DFT results

[PBEsol+D3] SnSi3S4Se4 [P1] (remark: doubtful: it includes the strain energy of another functional's geometry): enthalpy of mixing ΔH_mix from the P1 end members SiSSe and SnSSe = -2.391 meV/atom
[SevenNet-0 (machine-learned potential)] Ge3Si3N8 [R3], Ga substituting for Si, 1 in 6: substitution energy E_sub = 2.51 eV
[HSE06@PBE] rhombohedral KLiTaNbO6 [R3, no. 146]: calculated VBM–CBM gap = 4.70 eV
[GGA-PBEsol] orthorhombic Ag2Tl2AsCl (100) surface [Pmn2_1, no. 31], slab thickness = 4.6 Å: ionization energy = 4.63 eV
[GGA-PBE] monoclinic Sb4SeTe5 (010) surface [Cm, no. 8], slab thickness = 4.2 Å: average nearest-neighbor distance ⟨d_NN⟩ = 2.742 Å, extent of the slab's atomic coordinates along the surface normal = 4.895 Å, minimum nearest-neighbour distance = 2.583 Å
[PET-OMat-S (machine-learned potential)] monoclinic Pt2NiPd2 [Cm, no. 8]: heat of formation = -0.03 eV atom⁻¹
[HSE06@PBE] tetragonal SnSe2 (110) surface [I-42d, no. 122], slab thickness = 8.9 Å: ionization energy = 6.80 eV
[GGA-PBEsol] monoclinic B4N3P [Cm, no. 8]: Debye temperature Θ_D from the average sound velocity = 767.1 K
[AM05] TaNbN2 [Imm2]: calculated largest E_g near the Fermi energy = 0.396 eV, calculated occupied-unoccupied gap = 0.396 eV
[PET-MAD-S 1.6+D3(BJ) (machine-learned potential)] orthorhombic In4P2AsSb [Pmm2, no. 25]: heat of formation = -0.29 eV atom⁻¹
[GGA-PBE] Hf2Ge, (101) film, approximately 8 Å thick, with Zn on the outermost Hf sites: DOS within ~0.2 eV of E_F = 0.487 states/eV per atom
[revTPSS] MgZn3S4 [Pm], As substituting for S (site 1 of 4), 1 in 16: total spin magnetic moment of the cell = 1 Bohr magnetons, highest spin moment of any atom = 0.295 Bohr magnetons
[GGA-PBEsol] trigonal SrMg2Bi2 [P-3m1, no. 164], Sn incorporated on the Bi sublattice, doped with 8.33% tin: calculated largest E_g near the Fermi energy = 0.505 eV, calculated occupied-unoccupied gap = 0.000 eV
[GGA-PBEsol] orthorhombic In2Al3P5 (100) surface [Imm2, no. 44], slab thickness = 4.0 Å: surface formation energy = 0.70 J m⁻²
[GGA-PBEsol] gamma-TiCu (100) surface [P4/nmm, no. 129], slab thickness = 6.3 Å: DOS within ~0.2 eV of E_F = 1.097 states/eV per atom
[optB88-vdW] monoclinic PtNiGeSi (010) surface [P2_1/m, no. 11], slab thickness = 5.3 Å: DOS within ~0.2 eV of E_F = 0.548 states/eV per atom
[GGA-PBEsol] hexagonal Ti5Ge3 [P6_3/mcm, no. 193], neutral N in an interstitial position, Ge-rich case, periodic cell with 32 atoms: defect formation enthalpy ΔH_f = -4.12 eV
[r²SCAN] orthorhombic NaCdSb [Pnma, no. 62], Ga incorporated on the Cd sublattice, on 1 of 8 sublattice sites: unit-cell parameter a = 7.927 Å, length of lattice vector b = 4.784 Å, lattice constant c = 8.474 Å, average nearest-neighbor distance at the 4-coordinate dopant site = 2.836 Å, change in cell volume per atom = -0.562 %
[MACE-MPA-0 (machine-learned potential)] zinc-blende CdS [F-43m], P substituting for S, 1 in 16: substitution energy E_sub = 1.37 eV
[DFT-LDA] orthorhombic Nb3VO8 [C222, no. 21]: DOS within ~0.4 eV of E_F = 0.307 states/eV per atom
[GGA-PBEsol] zinc-blende InP (110) surface, slab thickness = 4.2 Å: surface formation energy = 0.57 J m⁻²; vs measured: surface energy = 0.86 J/m² ((110) face, fracture surface energy)
[PBE+D3(BJ)] β-GaSe [P6_3/mmc, no. 194], sheet, 4-layer: calculated min. direct gap = 1.178 eV; vs measured: bulk GaSe (P63/mmc): smallest direct gap = 1.97 eV (powder, diffuse reflectance)
[GGA-PBE] orthorhombic WTe2 [Pmn2_1, no. 31], Sb incorporated on the Te sublattice (site 4 of 4), doped with 6.25% antimony: DOS within ~0.4 eV of E_F = 0.287 states/eV per atom
[GGA-PBE] cubic perovskite SrSnO3: unit-cell parameter a = 4.113 Å
[GGA-PBE] monoclinic AgCuS2 (010) surface [P2_1/c, no. 14], slab thickness = 7.2 Å: calculated VBM–CBM gap = 0.00 eV
[GGA-PBE] half-Heusler LiCdAs (110) surface [F-43m, no. 216], slab thickness = 4.5 Å: ionization energy = 4.31 eV
[PET-OMat-S+D3(BJ) (machine-learned potential)] hexagonal WMoS2Se2 [P-6m2, no. 187], neutral antisite Mo on the W sublattice, pure-element reservoirs, 24-atom supercell: defect formation enthalpy ΔH_f = -0.37 eV
[PBE0+D3(BJ)] monoclinic HfZrS4 [P2/m, no. 10], sheet, 3-layer: calculated min. direct gap = 2.488 eV
[HSE] tetragonal Cs2InAlBr4Cl2 [I4/mmm, no. 139] (remark: doubtful: it includes the strain energy of another functional's geometry): enthalpy of mixing ΔH_mix from the Fm-3m end members Cs2InAlBr6 and Cs2InAlCl6 = 0.186 meV/atom
[GGA-PBE] fluorite-type CoSi2 [Fm-3m], (111) surface, 18.4 Å film: DOS within ~0.2 eV of E_F = 0.476 states/eV per atom
[WC] BaSnGe2 [Cmcm] (remark: doubtful): electronic DOS g(E_F) = 0.347 states/eV per atom
[GGA-PBE] LaYO3 [P3m1], (11-20) surface, 7.6 Å film: surface formation energy = 0.99 J m⁻²